- GeO2 (C2221), +2% biaxial strain in the (001) plane: DFT (PBE) (remark: doubtful) directionally averaged hole effective mass (harmonic mean) 3.658 mₑ
- rock-salt TiC (Fm-3m), +0.75% biaxial strain in the (001) plane: PET-OMat-S (machine-learned potential) V/N 10.3 Å3/atom; vs measured: unstrained TiC (Fm-3m): volume 10.13 Å³/atom (diffraction)
- NbTi (Pmmn, no. 59): DFT (r2SCAN) density of states at the Fermi level 0.901 states/eV per atom
- rock-salt gadolinium monoarsenide: hybrid DFT (HSE06) net spin moment 3.51 Bohr magnetons per atom
- Pb3Si4C3Ge4 (R3m), on the lattice of Sn3Si4C3Ge4: r2SCAN+rVV10 electronic density of states near the Fermi level (within about 0.4 eV) 0.264 states/eV per atom
- NbYCd2O6 (Cc, no. 9): DFT (r2SCAN) average Cd-site bond length (first coordination sphere) 2.275 Å
- La2NiScO6 (P4/mmm): DFT (PBEsol) calculated density 6.648 g/cm^3, average distance from each atom to its closest neighbor 2.066 Å, lattice parameter a 3.941 Å, unit cell dimension c 7.680 Å, average distance from the Sc site to its 6 nearest neighbors 1.991 Å
- CrMo5Zr2N8 (P2/m, no. 10), at 3 gigapascals: DFT (PBEsol) electronic density of states near the Fermi level (within about 0.4 eV) 0.445 states/eV per atom
- Cu4Ni (R-3m, no. 166), uniaxially strained by -2.4% along [0001]: DFT (PBEsol) (remark: doubtful) average lateral strain 0.626 %
- tetragonal molybdenum(IV) oxide, relaxed from P21/c: PET-OMat-S (machine-learned potential) V/N 12.0 Å3/atom; vs measured: volume 11.02 Å³/atom (diffraction)
- ordered Ta0.25Nb0.75As0.5Sb0.5 (Cm, no. 8): MACE-MPA-0 (machine-learned potential) (remark: without LO-TO splitting) top zone-centre optical mode 252 1/cm
- FePtNi6 (P4/mmm), +1.12% shear strain between [100] and [001]: DFT-LDA net spin moment 0.82 Bohr magnetons per atom
- cubic zirconium(III) nitride: MS2 V/N 11.9 Å3/atom; vs measured: volume 11.99 Å³/atom (diffraction)
- SnNbSr2O6 (P4/mmm, no. 123): DFT (PBE) electronic density of states near the Fermi level (within about 0.2 eV) 0.132 states/eV per atom
- GaSBr, sheet, biaxial strain ε_∥ = -0.5%: DFT (PBEsol) valence band maximum below the vacuum level 6.21 eV
- ordered In0.75Ga0.25Te0.5Se0.5 (P3m1, no. 156): r2SCAN+D3(BJ) directionally averaged hole effective mass (harmonic mean) 0.118 mₑ
- Sn2Cu3Ag3 (Pmm2, no. 25), (001) biaxial strain, ε = -1%: DFT-LDA electronic density of states near the Fermi level (within about 0.2 eV) 0.276 states/eV per atom, strain energy 0.913 meV per atom, avg. in-plane stress (+ = tension) -0.745 GPa
- ordered In0.75Ga0.25Te0.25Se0.75 (P3m1, no. 156), uniaxially strained by +2% along [0001]: PBEsol+D3(BJ) calculated E_gap 0.39 eV
- LiS2O2Cl (Imm2, no. 44): PBE+D3(BJ) V/N 20.7 Å3/atom
- MnPd (Pm-3m, no. 221), at 10 gigapascals: DFT (PBE) V/N 14.3 Å3/atom; vs measured: MnPd (Pm-3m) at ambient pressure: volume 15.63 Å³/atom (diffraction)
- ordered PtGe0.25Si0.75 (Pm, no. 6), (001)-plane biaxial strain: +1%, cell clamped out of plane: DFT (PBE) calculated E_gap 0.00 eV
- ZrTiO4 (C2/m), -1.5% biaxial strain in the (001) plane: DFT (PBEsol) calculated E_g (direct) 2.889 eV; vs measured: unstrained ZrTiO4 (alloy, Pbcn): band gap 3.65 eV (diffuse reflectance at room temperature)
- titanium(IV) oxide (TiO2) (P3_121, no. 152): DFT (r2SCAN) calculated E_g (direct) 4.002 eV; vs measured: TiO2 (anatase, I41/amd): smallest direct gap 3.5 eV
- Sn11Si (Cm, no. 8): DFT (PBE) (remark: without LO-TO splitting) top zone-centre optical mode 293 1/cm